Within PBEsol, ordered In0.125Al0.875N in P3m1, no. 156 (lattice parameters set to GaAl7N8 values) is found to have a mean distance to the closest neighbouring atom of 1.878 Å and a mean distance d_avg of the 4 nearest atoms from the In site of 2.062 Å. Within PBE, V2NbMoO8 in Cmmm (-2% biaxial strain in the (100) plane) is found to have a net magnetic moment μ of 0.3 μB/atom. FeLa2NaO6 in R-3, no. 148 was studied in LAK (remark: doubtful), where its hole effective mass m_h* harmonically averaged over directions equals 4.056 m_0. Within GW (G₀W₀@PBE), SnSi2 in Imm2 is found to have a calculated electronic band gap of 0.7 eV. Cs2AgAsBr6 in P4/mmm was studied in PBEsol, where its density equals 4.864 g/cm3, its mean distance to the closest neighbouring atom equals 2.864 Å, its lattice parameter a equals 5.331 Å, its lattice constant c equals 11.15 Å and its mean distance d_avg of the 6 nearest atoms from the Ag site equals 2.760 Å. ordered Na3.5Li0.5B2O5 in P1, no. 1 (+1% (001) biaxial strain) was studied in HSE06@PBE, where its calculated electronic band gap equals 5.3 eV. FeNi in C2/m, no. 12 was studied in revTPSS, where its D(E) averaged from about 0.2 eV below to about 0.2 eV above E_F equals 0.817 states/eV per atom, its average Fermi velocity equals 3.236 10⁵ m/s, its spin polarization near E_F equals -61.67 % and its largest local magnetic moment (spin contribution) equals 2.688 μ_B. As measured, Fe0.5Ni0.5 (alloy, Fm-3m) has an ordered moment of 2.6 μB (for Fe, neutron diffraction and magnetometry). ordered Sc0.375In0.25Al0.375N in Cm, no. 8 (Cm ordered phase, 67% dissimilar pairs) was studied in revPBE (remark: doubtful: it includes the strain energy of another functional's geometry), where its total energy with respect to the C2/m configuration with 33% unlike-atom pairs equals 36.99 meV per atom. Ni3Pd in Cmmm, no. 65 (P = 16 GPa) was studied in PBE (remark: doubtful: the average over energy may be far from the value at the Fermi level itself, and can even change the other way), where its D(E) averaged from about 0.2 eV below to about 0.2 eV above E_F equals 1.362 states/eV per atom. rutile tin dioxide in P42/mnm, no. 136 was studied in LDA, where its cell volume per atom equals 12 Å3/atom. As measured, it has a volume of 11.91 Å³/atom (diffraction). WGeSi in P4/mmm was studied in SevenNet-l3i5 (machine-learned potential), where its cell volume per atom equals 15 Å3/atom. ordered Mg0.5Zn0.5O in P3m1, no. 156 (+1% (0001) biaxial strain) was studied in rigid-ion Morse (force field), where its strain energy equals 1.041 meV per atom and its ⟨σ_∥⟩ (tension positive) equals 1.338 GPa.